Computed values

Task: estimate the PBE result for Zn2Cd4S5Te (space group No. 156) (remark: doubtful: the gap is so narrow that the bands may be inverted).
Answer: m_e* 0.10 m_0

Q: What does PW91 give for a 2D form of antimony trisulfide (+2% biaxial strain in its plane)?
A: The IP is 6.17 eV.

Task: estimate the PBEsol result for Sr3RbAsSe2 (space group No. 123) (-2% biaxial strain in the (001) plane).
Answer: N(E) within ~0.2 eV of E_F 0.241 states/eV per atom, E(ε) − E(0) 8.059 meV per atom and average in-plane stress (tensile positive) -1.703 GPa

In the lab, HfN (Fm-3m) shows a volume of 11.53 Å³/atom (diffraction).
Q: What does MACE-MPA-0 (machine-learned potential) give for rock-salt hafnium nitride (space group No. 225)?
A: The volume is 11.6 Å3/atom.

Task: estimate the GW (G₀W₀@LDA) result for TiCuKN2 (space group No. 115) (+1% biaxial strain in the (001) plane, other dimensions held).
Answer: computed E_g 1.49 eV

Task: estimate the rev-vdW-DF2 result for copper gallium oxide (space group No. 36) (-0.75% biaxial strain in the (001) plane).
Answer: maximum first-shell bond length around oxygen 2.159 Å and lattice strain perpendicular to the (001) planes 1.023 %

Q: What does PBE give for WNb (space group No. 65)?
A: The calculated density is 13.60 g cm⁻³, the mean nearest-neighbor separation is 2.795 Å, the unit-cell edge length a is 3.235 Å, the lattice constant b is 4.559 Å, the unit cell dimension c is 4.582 Å and the ⟨d_NN⟩ (Nb site, 8-fold coordination) is 2.800 Å.

Experiment gives AlTaO4 (C2/m) a volume of 11.73 Å³/atom (diffraction).
Q: What does PBE give for aluminum tantalate (space group No. 7)?
A: The volume is 10.0 Å3/atom.

Task: estimate the AM05 result for Fe2CuS4 (space group No. 227) (at 1.5 GPa).
Answer: N(E) within ~0.4 eV of E_F 0.938 states/eV per atom, spin polarization P close to the Fermi level -62.11 % and max. atomic spin moment m_s 1.253 μB

Task: estimate the PBEsol result for Sn2InAu (space group No. 99) (+1.5% biaxial strain in the (001) plane).
Answer: average in-plane stress (tensile positive) 0.146 GPa

Task: estimate the PBEsol result for ZrKPBr2 (space group No. 187).
Answer: volume 30.8 Å3/atom

Q: What does PBE0 give for ordered Zr0.25Ti0.75O2 (space group No. 65) (+4.5% shear strain between [100] and [010])?
A: The computed E_g is 4.32 eV.